{"compound": "SnSi7", "space_group": "Amm2", "system": "+2.25% uniaxial strain along [001]", "method": "B3PW91", "calculated E_gap [eV]": 1.15}
{"compound": "Ba2NbS2Se2", "space_group": "I4/mmm", "method": "HSE06", "calculated E_gap [eV]": 0.00}
{"compound": "MoW2B6", "space_group": "R-3m", "method": "PBEsol+DMFT", "calculated E_gap [eV]": 0.00}
{"compound": "CrCuSe4", "space_group": "P2/m", "method": "PBEsol", "calculated E_gap [eV]": 0.00}
{"compound": "SiSe2", "space_group": "I-42d", "experiment": "SiSe2 (phase not stated): band gap 2.4 eV", "method": "HSE06", "calculated E_gap [eV]": 3.43}
{"compound": "Pb3Zn2Se5", "space_group": "R3m", "system": "with the lattice vectors of Pb3Zn2S5", "method": "optB88-vdW", "calculated E_gap [eV]": 0.56}
{"compound": "NaSr2InI2Br4", "space_group": "P1", "method": "HSE06", "calculated E_gap [eV]": 4.10}
{"compound": "wurtzite-derived Zn2PN3", "system": "+2% uniaxial deformation along [100], cell otherwise fixed", "experiment": "unstrained Zn2PN3 (Cmc21): band gap 4.2 eV (powder, N K-edge X-ray emission and absorption spectroscopy)", "method": "DD-RSH-CAM", "calculated E_gap [eV]": 4.76}
{"compound": "BaIrNiAu", "space_group": "R3m", "method": "PBEsol", "calculated E_gap [eV]": 0.00}
{"compound": "W4Rh", "space_group": "R-3m", "system": "with the lattice vectors of Nb4Rh", "method": "PBEsol", "calculated E_gap [eV]": 0.00}
{"compound": "CsNaOsO4", "space_group": "I-4", "method": "HISS+SOC", "calculated E_gap [eV]": 3.20}
{"compound": "BaLu2Se4", "space_group": "Fd-3m", "method": "MS0", "calculated E_gap [eV]": 2.62}